Calculated properties

When Sn3WTeSe4 [Pc] is calculated with the study of doping limits (r²SCAN+rVV10, against HSE06's band edges), the p-type doping limit relative to the valence band maximum is -0.45 eV and the n-type Fermi-level limit below EC is 0.20 eV.
When the (010) surface plane of Nb2BC [Cmcm, orthorhombic] is calculated with DFT-r2SCAN, the r2SCAN energy change on adsorption of H2O without dissociation is -0.99 eV.
When the (10-17) surface plane of Hf2W3Re [R-3m, rhombohedral] is calculated with DFT-r2SCAN, the E_vac − EF is 3.90 eV.
When LiF [Pnma, orthorhombic] is calculated with DFT-r2SCAN, the mean atomic volume is 8.5 Å^3/atom. Experimentally, LiF (Fm-3m) has a volume of 8.17 Å³/atom (diffraction).
We ran DFT-r2SCAN on NiPd3AuCdAl3 [Amm2, orthorhombic] and found that its shear modulus G is 44 GPa and its E-modulus is 120 GPa.
When Ba2Mo2O4(OH)F7 [P1, triclinic] is calculated with DFT-HSE06, the calculated bandgap is 5.00 eV.
When Ba3V4O13 [C2/c, monoclinic] is calculated with DFT-r2SCAN, the incompressibility is 45 GPa.
We ran DFT-r2SCAN on Mg5RhPd5Bi [P4/nmm] and found that its incompressibility is 107 GPa.
We ran DFT-r2SCAN on Y4AlSe3 [Pm-3m, cubic] and found that its mean atomic volume is 24.8 Å^3/atom.
When RaAc9Sb6Te3Se [P4/mmm, tetragonal] is calculated with r²SCAN+rVV10, the mean atomic volume is 38.3 Å^3/atom.
When Sr8CuSn7O24 [P-1] is calculated with r²SCANh, the mean atomic volume is 12.9 Å^3/atom.
We ran DFT-PBEsol on LuZrCo2Si2 [P21/m, monoclinic] and found that its incompressibility is 159 GPa.
We ran DFT-r2SCAN on the (103) surface plane of Hf3GaSi2 [Cmcm, orthorhombic] and found that its E_vac − EF is 4.30 eV.
When CsAlWSi2N5 [P3m1] is calculated with r²SCAN+rVV10, the mean atomic volume is 20.7 Å^3/atom.
We ran DFT-r2SCAN on the (001) surface plane of CaScNiGa3 [I-4m2, tetragonal] (nonmagnetic calculation) and found that its E_vac − EF is 2.42 eV.
We ran HSEsol on AgIn27As27I [R3, rhombohedral] and found that its calculated bandgap is 0.44 eV.